Simulation summary

SOGGA run on hexagonal Ga2InB3N6 in P-62m, #189 (remark: doubtful: the result may owe much to the strain of another method's geometry) finished: mean electron effective mass = 0.45 electron masses
HSE06 run on rhombohedral Li2CaMgI6 in R3, #146 (remark: doubtful) finished: mean electron effective mass = 0.37 electron masses
PBEsol run on monoclinic Sc3GaAl2N6 in Cm, #8, uniaxial [001] strain of -0.8% finished: mean electron effective mass = 0.72 electron masses
PBEsol run on rhombohedral Ga4AlPN6 in R3, #146, keeping the Ga4AlBN6 lattice finished: mean electron effective mass = 0.69 electron masses
SCAN run on orthorhombic Pb2GeO4 in Pnma, #62 (remark: doubtful) finished: mean electron effective mass = 0.77 electron masses
HSE06 run on argyrodite Li6PO5Cl finished: mean electron effective mass = 0.57 electron masses
r²SCAN run on wurtzite ZnS in P6_3mc, #186, [1-100], [11-20] shear strain component = +2.4% finished: mean electron effective mass = 0.20 electron masses [experiment: unstrained ZnS (P63mc): electron mass 0.28 m_e (experimental value quoted from Madelung's 1992 compilation)]
WC run on orthorhombic Pb2ZnS2Se in Cmc2_1, #36, -1.5% biaxial strain in (001), no Poisson relaxation finished: mean electron effective mass = 0.36 electron masses
r2SCAN+rVV10 run on orthorhombic CSe2 in Pnma, #62 finished: mean electron effective mass = 1.24 electron masses
PBEsol run on triclinic Lu2ScAgO6 in P-1, #2 finished: mean electron effective mass = 1.39 electron masses
OFR2 run on monoclinic CaZnAs in C2/m, #12 finished: mean electron effective mass = 0.39 electron masses
r²SCAN run on tetragonal LuScRh2Te2 in P-4m2, #115 finished: mean electron effective mass = 0.10 electron masses
SCAN run on MgAl2O4 spinel, under biaxial strain of -1% in the (110) plane finished: mean electron effective mass = 0.39 electron masses
PBEsol run on rhombohedral ZnO in R3m, #160, under biaxial strain of -3% in the (10-10) plane finished: mean electron effective mass = 0.13 electron masses [experiment: unstrained ZnO (hexagonal (C6v), P63mc): electron mass 0.28 m_e (single crystal)]
PBEsol run on orthorhombic RbGeCl3 in Amm2, #38 finished: mean electron effective mass = 0.15 electron masses
rSCAN run on Ba2LaTaO6 in R-3, +1.5% uniaxial strain along [1-100], other dimensions held (remark: doubtful) finished: mean electron effective mass = 0.83 electron masses
PBEsol run on monoclinic LiSeAsS in Cm, #8 finished: mean electron effective mass = 0.09 electron masses
r²SCAN run on monoclinic ordered In0.1Ga0.1Al0.8As0.4P0.6 in Pm, #6 (remark: doubtful) finished: mean electron effective mass = 0.34 electron masses
r2SCAN+D3(BJ) run on C14H14N4O4 in P-1, +1.5% biaxial strain in the (001) plane (remark: doubtful) finished: mean electron effective mass = 3.31 electron masses
LDA run on Li4CdN2 in C2/m, -2.4% biaxial strain in the (0001) plane (remark: doubtful) finished: mean electron effective mass = 0.62 electron masses
AM05 run on Li2BaSnSTeSe2 in Cm finished: mean electron effective mass = 0.44 electron masses
PBEsol run on tetragonal ordered Mg0.4Zn0.6S in I-4m2, #119 finished: mean electron effective mass = 0.20 electron masses
PBEsol+D3 run on tetragonal Rb2GeClBr5 in I4mm, #107, under biaxial strain of +1.6% in the (001) plane finished: mean electron effective mass = 0.45 electron masses
PBEsol run on layered perovskite Sr2Nb2O7 in Cmc2_1, #36, uniaxial [001] strain of -0.8% finished: mean electron effective mass = 0.86 electron masses
HSE12s run on orthorhombic C3H7NO2Se in P2_12_12_1, #19, keeping the C3H7NO2S lattice finished: mean electron effective mass = 1.73 electron masses
LDA run on C12H10P2Te2 in P1 finished: mean electron effective mass = 2.62 electron masses
BEEF-vdW run on trigonal BaMnWO6 in P312, #149 (remark: doubtful) finished: mean electron effective mass = 2.82 electron masses
v2-sregTM run on trigonal CaCu2S2 in P-3m1, #164 finished: mean electron effective mass = 0.20 electron masses
mTASK run on rhombohedral WCl6 in R-3, #148, [1-100], [11-20] shear strain component = +4.5% (remark: doubtful) finished: mean electron effective mass = 1.85 electron masses
PBEsol run on orthorhombic Nb2MoO8 in Cmm2, #35 finished: mean electron effective mass = 1.24 electron masses
r²SCAN run on TiBi2RuO6 in R3 finished: mean electron effective mass = 0.40 electron masses
HSE06 run on tetragonal K3Na2AuO2Te in P-4m2, #115 finished: mean electron effective mass = 1.00 electron masses